NaHSe (space group P21/m) was studied in DD-RSH-CAM, where its calculated energy band gap equals 4.5 eV.
Within HSE06, tetragonal yttrium orthoniobate (space group I4_1/a, No. 88) is found to have a calculated energy band gap of 5.6 eV. Experiment gives YNbO4 (monoclinic fergusonite, C2/c) a band gap of 4.56 eV (powder, 300 K, diffuse reflectance).
SrZnSi3 (space group I4mm) was studied in HSE06, where its calculated energy band gap equals 0.0 eV.
HfGaSi (space group Imma, No. 74) was studied in HISS, where its calculated energy band gap equals 0.0 eV.
Within rSCAN, Pb2ZrTaO6 (space group R3m, No. 160) is found to have a calculated energy band gap of 0.0 eV.
ZrRh2 (space group Fd-3m, No. 227) was studied in LDA, where its calculated energy band gap equals 0.0 eV.
Na2MgZrSe4 (space group P2/m, No. 10) (ε_biax = -0.5% in the (010) plane) was studied in HSE12, where its calculated energy band gap equals 1.8 eV.
Within HSE06, LiCuIn2Te3Se (space group Cm, No. 8) is found to have a calculated energy band gap of 1.1 eV.